Simulation summary

DFT-r2SCAN run on ZnN4H8Br2 (C2/m, monoclinic) finished: lattice constant a = 9.307 Å, lattice constant b = 8.255 Å, lattice constant c = 4.180 Å, density = 3.104 g/cm³, mean distance to the nearest neighbour = 1.300 Å, β of the conventional cell = 105.5 °
rev-vdW-DF2 run on TaWCN (Cm, monoclinic) finished: density of states at the Fermi level = 0.088 states/eV per atom
MACE-MPA-0 (machine-learned potential) run on ScAsO4 (I-4, tetragonal) (remark: without LO-TO splitting) finished: top optical phonon = 902 cm-1
DFT-PBEsol run on TiSiN2O (Cc, monoclinic), uniaxially strained by +1% along [001], zero transverse strain finished: energy relative to the unstrained cell = 0.769 meV/atom, uniaxial stress, positive in tension = 1.810 GPa
DFT-PBEsol run on HfTaTi2O8 (Pmmm, orthorhombic), (001)-plane biaxial strain: -0.5% finished: net moment = 0.0 μB/atom
DFT-PBEsol run on zinc-blende GaAs (remark: without LO-TO splitting) finished: top optical phonon = 268 cm-1; vs lab value: highest zone-centre phonon 269.1 cm⁻¹ (polycrystal, 295 K, micro-Raman)
MACE-MPA-0 (machine-learned potential) run on Ag2CdSiSe4 (I-4, tetragonal) (remark: without LO-TO splitting) finished: top optical phonon = 350 cm-1
r²SCAN+D3(BJ)+SOC run on Ta3NbC4 (Pm-3m, cubic) (remark: doubtful) finished: density of states within about 0.2 eV of the Fermi level = 0.323 states/eV per atom
DFT-PBEsol run on In3Al5N8 (Pm, monoclinic) (remark: without LO-TO splitting) finished: top optical phonon = 773 cm-1
DFT-PBEsol run on Li2CuBi (Fm-3m) finished: volume = 16 Å³/atom
DFT-PBE run on MgZnO2 (Pm), -1% biaxial strain in the (001) plane finished: volume = 10 Å³/atom
DFT-PBEsol run on YGaN2 (P4/mmm) (remark: doubtful) finished: density of states within about 0.2 eV of the Fermi level = 0.137 states/eV per atom
PBE+U run on BaMn3Fe4O12 (C2/m) finished: volume = 11 Å³/atom
DFT-PBE run on Tl2InGaSe4 (I-42m, tetragonal), +4.5% strain applied along the [001] axis finished: energy relative to the unstrained cell = 11.59 meV/atom, uniaxial stress, positive in tension = 2.912 GPa
non-SCC DFTB (tight binding) run on SiC (Amm2, orthorhombic), (001)-plane biaxial strain: +1% finished: lowest optical phonon at the zone centre (negative if imaginary) = 249.5 cm⁻¹
DFT-PBEsol run on Zr2HfN3 (Immm) finished: density of states within about 0.2 eV of the Fermi level = 0.327 states/eV per atom